Simulation summary

rock-salt ScS (Fm-3m), (110) surface, 10.9 Å film by r²SCAN (remark: doubtful: it includes the strain energy of another functional's geometry) => surface energy 1.04 J/m2
rhombohedral TlBiSeTe (R3m), (11-20) facet, 8.7 Å film by SevenNet-l3i5 (machine-learned potential) => surface energy 0.19 J/m2
Cu (Fm-3m), (001) surface, 16.3 Å film by GGA-PBE => surface energy 1.43 J/m2; vs lab value: Cu (Fm-3m): mean surface energy = 1.65 J/m² (solid-vapour)
hexagonal ZrSiC2 (P63mc), (10-10) facet, 14.2 Å film by GGA-PBEsol => surface energy 1.02 J/m2
B20 PtAl (P213), (001) facet, 4.9 Å film by GGA-PBEsol (remark: doubtful: it includes the strain energy of another functional's geometry) => surface energy 1.81 J/m2
chalcopyrite AgGaS2, (110) facet, 8.0 Å film by SevenNet-0 (machine-learned potential) => surface energy 0.34 J/m2
trigonal AgAlS2 (P3m1), (11-20) facet, 15.7 Å film by GGA-PBE (remark: doubtful: it includes the strain energy of another functional's geometry) => surface energy 0.31 J/m2
Sr2ZrTiO6 (I4/m), (100) surface, 5.6 Å film by r2SCAN+D3(BJ)-ATM => surface energy 1.24 J/m2
tetragonal LaRuSi3 (I4mm), (100) facet, 6.4 Å film by r²SCAN (remark: doubtful: it includes the strain energy of another functional's geometry) => surface energy 1.33 J/m2
trigonal LaYO3 (P3m1), (11-20) facet, 7.6 Å film by GGA-PBEsol => surface energy 1.15 J/m2
In2GaPAs2 (Cm), (010) surface, 6.2 Å film by GGA-PBEsol => surface energy 0.66 J/m2
orthorhombic Ta2O5 (Cmmm), (010) facet, 19.7 Å film by GGA-PBE => surface energy 0.59 J/m2
Fe (Fm-3m), (111) surface, 15.7 Å film by PET-OMat-S (machine-learned potential) => surface energy 2.49 J/m2; vs lab value: Fe (Im-3m): mean surface energy = 2.475 J/m² (extrapolated to 0 K, from the liquid's surface tension)
orthorhombic Nb3TiO8 (Cmmm), (010) facet, 3.5 Å film by MACE-MPA-0 (machine-learned potential) => surface energy 1.16 J/m2
monoclinic Pt2SSe2Te (Cm), (010) facet, 7.6 Å film by GGA-PBE (remark: doubtful: it includes the strain energy of another functional's geometry) => surface energy 0.90 J/m2
trigonal InGaAsSb (P3m1), (11-20) facet, 8.6 Å film by MACE-MPA-0 (machine-learned potential) => surface energy 0.27 J/m2
tetragonal RbCuTe (P4/nmm), (100) facet, 11.8 Å film by MACE-MPA-0+D3(BJ) (machine-learned potential) => surface energy 0.37 J/m2
cubic MgTe (F-43m), (110) facet, 6.9 Å film by SevenNet-l3i5+D3(BJ) (machine-learned potential) => surface energy 0.46 J/m2
rhombohedral Sc2O3 (R3m), (11-20) facet, 5.1 Å film by GGA-PBEsol => surface energy 1.12 J/m2
trigonal Pb3SSeTe (P3m1), (11-20) facet, 8.6 Å film by GGA-PBEsol (remark: doubtful: it includes the strain energy of another functional's geometry) => surface energy 0.37 J/m2
SnPbSeTe (P4/nmm), (100) surface, 8.8 Å film by LDA => surface energy 0.44 J/m2
AlBN2 (Pmc21), (010) surface, 5.0 Å film by TPSS (remark: doubtful: it includes the strain energy of another functional's geometry) => surface energy 2.75 J/m2
trigonal Ga3P2As (P3m1), (11-20) facet, 5.8 Å film by LDA => surface energy 0.97 J/m2
trigonal SnO2 (P3121), (0001) facet, 12.8 Å film by GGA-PBE => surface energy 0.32 J/m2